- (101)-oriented ThCr2Si2-type As2BaRh2 surface, 7.7 Å film: DFT-LDA E_vac − E_F 4.00 eV
- (110)-oriented B2 CuPd surface (Pm-3m), 10.5 Å film: r2SCAN meta-GGA E_vac − E_F 5.03 eV
- CoMnNiPt, film, in (110) orientation,, about 8 Å thick (on the ordered crystal's own axes), with Fe for the outermost Mn: AM05 E_vac − E_F 4.85 eV
- Ag2CdLi, film, in (110) orientation,, about 9 Å thick, with Pb for the outermost Cd: DFT (PBEsol) E_vac − E_F 3.94 eV
- (001)-oriented monoclinic Ge3Sn4 surface (C2/m), 6.1 Å film: r2SCAN meta-GGA E_vac − E_F 4.10 eV
- (010)-oriented orthorhombic NbSn2 surface (Fddd), 9.8 Å film: DFT (PBE) E_vac − E_F 4.01 eV
- FeSe (P4/nmm), sheet, 2 layers: DFT-LDA (remark: doubtful) E_vac − E_F 4.58 eV [experiment: FeSe (P4/nmm): work function = 5.05 eV (on the (001) face, by laser photoemission, on a cleaved crystal)]
- (11-20)-oriented trigonal AlCMoTi surface (P-3m1), 4.5 Å film: r2SCAN meta-GGA E_vac − E_F 3.82 eV
- (0001)-oriented hcp Mn surface, 12.0 Å film: DFT (PBE) (remark: doubtful) E_vac − E_F 4.94 eV [experiment: Mn (I-43m): work function = 4.1 eV (photoelectric)]
- AgCd (Pm-3m), (110) surface, 14.1 Å film: DFT (PBEsol) E_vac − E_F 4.42 eV
- (001)-oriented B1 AsIn surface, 16.9 Å film: rSCAN E_vac − E_F 4.69 eV [experiment: AsIn (F-43m): work function = 4.55 eV (300 K, photoelectric emission)]
- (11-20)-oriented trigonal Co2Mo2NiSi4 surface (P3m1), 7.5 Å film: DFT (PBEsol) E_vac − E_F 4.73 eV